Calculated properties

| Compound | Symmetry | System | Functional | Remark | Result | expt. |
|---|---|---|---|---|---|---|
| NaCl-type SnSe | - | - | revTPSS | - | volume per atom 26.9 Å3/atom | volume = 27.27 Å³/atom (diffraction) |
| alpha-MgSO4 | - | -1.5% biaxial strain in the (001) plane, other dimensions held | PET-MAD-S 1.6 (machine-learned potential) | - | strain energy Es 3.647 meV/atom; average in-plane normal stress (+ tensile, − compressive) -3.680 GPa | - |
| Br1 I3 Pb2 | P3m1 | - | GW (G0W0@PBE) | - | calculated bandgap 3.15 eV | - |
| Co2 Ge1 Ni2 Si1 | P-6m2 | at 8 GPa | DFT-PBE | - | volume per atom 10.9 Å3/atom | - |
| In3Ga2BN6 | P3m1 | at 7.5 GPa | DFT-PBE | - | ΔV/V -4.646 % | - |
| Al2 As1 P1 | R3m | - | PBE0@PBE | - | calculated bandgap 2.72 eV | - |
| C2 Ta1 W1 | P4/mmm | - | DFT (LDA) | - | volume per atom 10.5 Å3/atom | - |
| Al1 N4 Sc3 | Imm2 | - | DFT-PBEsol | - | theoretical density 3.663 g/cm3; average nearest-neighbor distance 2.043 Å; a 3.566 Å; length of lattice vector b 8.801 Å; c-axis lattice parameter 6.294 Å; mean Sc-site bond distance (CN = 4) 2.120 Å | - |
| MnS | I-4m2 | - | PET-OMat-S (machine-learned potential) | doubtful | volume per atom 22.6 Å3/atom | MnS (F-43m): volume = 21.95 Å³/atom (diffraction) |
| C3 Nb1 Ta2 W1 | R3m | at 10 GPa | DFT-PBE | - | volume per atom 11.8 Å3/atom | - |
| fluorite-type SiO2 | - | - | DFT-PBE | - | calculated bandgap 1.65 eV | SiO2 (phase not stated): band gap = 9.0 eV (300 K) |
| In1 N4 Sc2 Y1 | Pmm2 | - | DFT-r2SCAN | - | electron band mass 0.31 m0 | - |
| K2NaMnF6 | I4/mmm | - | MACE-MPA-0 (machine-learned potential) | - | volume per atom 15.5 Å3/atom | - |
| C2 Nb1 Si2 Ti3 | Pmm2 | +1% biaxial strain in the (010) plane | r2SCAN+rVV10 | - | mean density of states in a window of roughly ±0.2 eV centred on EF 0.615 states/eV per atom | - |
| Mg1 O4 Zn3 | Amm2 | - | DFT-PBE | - | volume per atom 12.9 Å3/atom | - |
| Al1 As1 In1 P1 | R3m | +1% biaxial strain in the (10-10) plane | DFT-PBEsol | - | a 4.063 Å; c-axis lattice parameter 20.30 Å; theoretical density 4.217 g/cm3; average nearest-neighbor distance 2.480 Å; shortest center-to-vertex distance in the As coordination polyhedron 2.461 Å; longest As–neighbour distance in the first coordination sphere 2.577 Å | - |